{"formula": "cubic perovskite potassium nickel trifluoride", "experiment": "ordered moment 2.2 μB (perovskite, for Ni)", "xc": "DFT (r2SCAN)", "maximum atom-resolved spin moment [μ_B]": 1.713}
{"formula": "BaSnHf2O6", "sg": "P4/mmm", "xc": "DFT (r2SCAN)", "remark": "doubtful: it includes the strain energy of another functional's geometry", "E_form [eV atom⁻¹]": -3.2}
{"formula": "Sn2BiTaO6", "sg": "Pmm2", "xc": "DFT (r2SCAN)", "calculated lowest direct bandgap [eV]": 1.980}
{"formula": "TaWMo2P4", "sg": "Pmm2", "case": "(001) biaxial strain, ε = -1.6%", "xc": "DFT (r2SCAN)", "volume [Å³/atom]": 15}
{"formula": "Ta2O5 (tantala)", "sg": "Pmmn", "experiment": "Ta2O5 (Pmmm): volume 12.73 Å³/atom (diffraction)", "xc": "MACE-MPA-0 (machine-learned potential)", "remark": "doubtful", "volume [Å³/atom]": 14}
{"formula": "InGaO2", "sg": "P3m1", "xc": "DFT-PBE", "remark": "doubtful", "electronic density of states near the Fermi level (within about 0.2 eV) [states/eV per atom]": 0.124}
{"formula": "LiCaHGeO4", "sg": "P21", "case": "same cell size and shape as LiCaHSiO4", "xc": "PBE0@PBE", "calculated band gap [eV]": 6.8}
{"formula": "PbBi2Se4", "case": "two-dimensional (2D) nanosheet, +3% in-plane uniaxial strain perpendicular to the shortest lattice vector, other dimensions fixed", "xc": "PW91", "effective mass of electrons [m_0]": 0.11}
{"formula": "NbSe2 (niobium diselenide)", "case": "two-dimensional (2D) nanosheet, +2.4% in-plane biaxial strain", "xc": "RPBE", "remark": "without LO-TO splitting", "top zone-centre optical mode [cm^-1]": 262}
{"formula": "B27-titanium monoboride", "case": "(001) biaxial strain, ε = -2%", "experiment": "TiB (Pnma): a = 6.12, b = 3.06, c = 4.56 Å (diffraction, on the paper's own axes); unstrained TiB (Pnma): density 4.5 g/cm³", "xc": "DFT-PBEsol", "lattice parameter along the a axis [angstrom]": 5.939, "cell length b [angstrom]": 2.973, "unit cell dimension c [angstrom]": 4.567, "crystal density [g/cm^3]": 4.832, "⟨dNN⟩ [angstrom]": 2.034, "distance from titanium to the closest atom in its first coordination shell [angstrom]": 2.294}
{"formula": "fluorite-type mercury(II) fluoride", "case": "same cell size and shape as CdF2", "xc": "LDA+U", "Hill-averaged Poisson ratio": 0.432, "polycrystalline longitudinal sound velocity [km/s]": 4.521, "vt (polycrystal) [km/s]": 1.561, "θD from the mean sound velocity [K]": 227.5}
{"formula": "Sr2HfZrO6", "sg": "P4/m", "xc": "PBE+U", "directional harmonic mean hole mass ⟨1/mh*⟩⁻¹ [m_0]": 1.242}
{"formula": "In6WO12", "sg": "R-3", "case": "(0001) biaxial strain, ε = +4.5%", "experiment": "unstrained In6WO12 (R-3): volume 12.19 Å³/atom (diffraction)", "xc": "DFT-PBEsol", "volume [Å³/atom]": 13}
{"formula": "Pb2BiNbO6", "sg": "Pmm2", "case": "at 4 gigapascals", "xc": "rev-vdW-DF2", "remark": "doubtful", "directional harmonic mean hole mass ⟨1/mh*⟩⁻¹ [m_0]": 1.431}
{"formula": "SnO2 (stannic oxide)", "sg": "P42/nmc", "experiment": "SnO2 (P42/mnm): volume 11.97 Å³/atom (diffraction)", "xc": "DFT (r2SCAN)", "volume [Å³/atom]": 11}
{"formula": "Li8GeO6", "sg": "P63cm", "case": "+4.5% uniaxial deformation along [1-100]", "xc": "hybrid DFT (HSE06)", "calculated band gap [eV]": 5.6}
{"formula": "Sn5STe4", "sg": "I4/mmm", "case": "(001) biaxial strain, ε = +0.5%", "xc": "DFT-PBE", "strain component in the direction normal to (001) [%]": -0.042}
{"formula": "InAlO3", "sg": "R32", "xc": "TPSS", "calculated band gap [eV]": 2.4}
{"formula": "Cr3NiAs4", "sg": "P-3m1", "xc": "SevenNet-l3i5 (machine-learned potential)", "E_form [eV atom⁻¹]": -0.2}
{"formula": "YAlO3 (yttrium orthoaluminate)", "sg": "R32", "case": "(0001) biaxial strain, ε = +1%", "xc": "HSE06@PBE", "calculated lowest direct bandgap [eV]": 5.830}
{"formula": "SnGe", "sg": "P63mc", "xc": "revTPSS", "E_form [eV atom⁻¹]": 0.0}
{"formula": "CoAgCuAl", "sg": "I-4m2", "case": "(001) biaxial strain, ε = -1%", "xc": "DFT-PBEsol", "magnetic moment per atom [μ_B/atom]": 0.0}
{"formula": "HT-LCO", "case": "+1.5% uniaxial deformation along [0001]", "xc": "r2SCANh", "calculated lowest direct bandgap [eV]": 3.313}
{"formula": "rock-salt AlP", "sg": "Fm-3m", "experiment": "AlP (zincblende, F-43m): density 2.401 g/cm³", "xc": "DFT-PBEsol", "crystal density [g/cm^3]": 3.016, "⟨dNN⟩ [angstrom]": 2.518, "lattice parameter along the a axis [angstrom]": 5.035, "average distance from the Al site to its 6 nearest neighbors [angstrom]": 2.518}